Computed values

compound  space group  case  method  remark  me* [m0]  lab value
GaAlN2  R3m  -  DFT (r2SCAN)  -  0.24  -
ZnSnBr6  -  ultrathin sheet, strained +2% along both in-plane axes  PW91  -  1.07  -
trigonal ScYAl2O6  P-3m1, trigonal  (11-20)-plane biaxial strain: +0.8%  DFT (PBEsol)  -  0.42  -
monoclinic ZrSiN2O  Cc, monoclinic  -  optB88-vdW  -  2.27  -
NbReS4  -  ultrathin sheet  DFT (PBEsol)  -  0.90  -
Mg3SSeTe  Imm2  -  DFT (PBE)  -  0.22  -
Zn3S2Se  P3m1  +2.4% biaxial strain in the (11-20) plane, other dimensions held  DFT (PBE)  -  0.13  -
cinnabar-type HgTe  -  -  DFT (PBEsol)  doubtful  0.29  HgTe (zincblende, F-43m): electron mass 0.028 m_e
hexagonal WMoSe2Te2  P-6m2, hexagonal  (0001)-plane biaxial strain: -1.2%  DFT-LDA  -  0.41  -
HfZrO4  Pc  -1.6% biaxial strain in the (001) plane  DFT (PBEsol)  doubtful  1.58  -
vacancy-ordered double perovskite Cs2PdBr6  Fm-3m  -  DFT (PBEsol)  -  0.51  -
trigonal Ga2AlN3  P3m1, trigonal  [1-100], [0001] shear strain component = +6.75%  WC  -  0.18  -
monoclinic KLaPdO3  C2/m, monoclinic  -  DFT (PBE)  doubtful  0.45  -
cubic MgZnGa4O8  F-43m, cubic  (110)-plane biaxial strain: -2.4%  DFT (PBE)  -  0.26  -
Pb3SnTi2O9  Pmm2  +2.4% biaxial strain in the (010) plane  DFT (PBE)  -  0.87  -
TiSiO4  P2/c  at 4 GPa  MS2  doubtful  2.38  -
cubic double perovskite MgSr2TeO6  Fm-3m  -  DFT (PBEsol)  -  0.37  -
rhombohedral ZrSi5C4Ge2  R3, rhombohedral  -  DFT (r2SCAN)  -  0.85  -
tetragonal Ba2HfZrO6  P4/mmm, tetragonal  external pressure of 3 GPa  DFT (PBEsol)  -  0.48  -
tetragonal Sn5MgO6  P4mm, tetragonal  under biaxial strain of +2.25% in the (001) plane, other dimensions fixed  DFT-LDA  -  0.34  -
CrO  P42/mmc  +1.6% biaxial strain in the (001) plane, other dimensions held  DFT (PBEsol)  -  0.68  -
trigonal GdScO3  P3m1, trigonal  -  r2SCAN+rVV10  -  1.01  -
orthorhombic AuScF4  Cmmm, orthorhombic  -  PBE+D3(BJ)  -  0.75  -
In2Al2SbAs3  Pm  -  DFT (r2SCAN)  -  0.09  -
orthorhombic SnSi4C5  Imm2, orthorhombic  (001)-plane biaxial strain: -1%  GFN1-xTB (tight binding)  -  0.43  -
rhombohedral InGaZnO4  R3m, rhombohedral  -  DFT (PBE)  -  0.20  InGaZnO4 (R-3m): electron mass 0.2 m_e (Seebeck coefficient against carrier density)
trigonal Mg2ZnO3  P-3m1, trigonal  (0001)-plane biaxial strain: +1%  DFT-LDA  -  0.32  -
In2GaAl2P5  Cm  +2.25% biaxial strain in the (100) plane, other dimensions held  DFT (PBEsol)  -  0.11  -
LaFe3B4O12  R32  +1.5% biaxial strain in the (0001) plane  rSCAN  not the ground state; doubtful  6.71  -
type-VIII clathrate Si  -  external pressure of 1.5 GPa  DFT (PBE)  -  0.70  Si (phase not stated) at ambient pressure: electron mass 0.19 m_e (smallest effective mass)
cubic CsCaH3  Pm-3m, cubic  (111)-plane biaxial strain: -1%  DFT (PBEsol)  -  0.42  -
W2TeO9  Cm  -  DFT (PBE)  -  0.55  -